Tl-2212 (Tl2Ba2CaCu2O8): calculated and measured properties

Lattice constant c: calculated: PBE+D3 29.97 Å; LDA 29.44 Å; AM05 29.93 Å; optB86b-vdW 29.88 Å; HSE06 29.96 Å; r²SCAN 29.98 Å; r2SCAN+rVV10 29.78 Å; vdW-DF-cx 29.73 Å; GGA-PBEsol 29.79 Å; PBE0 29.95 Å; GGA-PBE 30.34 Å; r2SCAN0 29.8 Å; LAK 30.27 Å; vdW-DF3-opt2 29.87 Å | experiment: 29.55 Å (2212, tetragonal); 29.4 Å (tetragonal, 2212)
Debye temperature: calculated: r2SCAN+D3 356 K; HSE06 344 K; LDA 359 K; GGA-PBE 323 K; revPBE 305 K; vdW-DF-cx 348 K; PBE+D3 340 K; vdW-DF2 322 K; GGA-PBEsol 344 K; r2SCAN+rVV10 357 K; RPBE 298 K; r²SCAN 350 K; PBE0 346 K; rVV10 339 K | experiment: 255 K (calorimetric, low-temperature limit); 250 K (calorimetric, low-temperature limit, approximate)
Density: calculated: r2SCAN+U 7.04 g/cm³; r²SCAN 7.322 g/cm³ | experiment: 7.46 g/cm³ (2212, theoretical density of ideal crystal)
Lattice constant a: calculated: PBE0 3.865 Å; revPBE 3.929 Å; B3LYP 3.909 Å; LAK 3.907 Å; GGA-PBEsol 3.814 Å; r2SCAN0 3.844 Å; BLYP 3.938 Å; HSEsol 3.818 Å; vdW-DF-cx 3.832 Å; GGA-PBE 3.884 Å; LDA 3.763 Å; BEEF-vdW 3.915 Å; r²SCAN 3.846 Å; HSE06 3.867 Å | experiment: 3.855 Å (Tl-2212, single crystal, self-flux grown, nominal oxygen content)
Volume: calculated: PBE+D3 14.8 Å³/atom; r2SCAN+U 14.88 Å³/atom; LDA 13.9 Å³/atom; vdW-DF2 16.11 Å³/atom; AM05 14.65 Å³/atom; PBE0 14.92 Å³/atom; GGA-PBE 15.26 Å³/atom; GGA-PBEsol 14.47 Å³/atom; rVV10 15.21 Å³/atom; SCAN 14.73 Å³/atom; r²SCAN 14.79 Å³/atom; HSE06 14.93 Å³/atom; RPBE 15.97 Å³/atom; HSEsol 14.4 Å³/atom | experiment: 14.52 Å³/atom (diffraction)
Bulk modulus: calculated: r²SCAN 90.4 GPa | experiment: 120 GPa (adiabatic)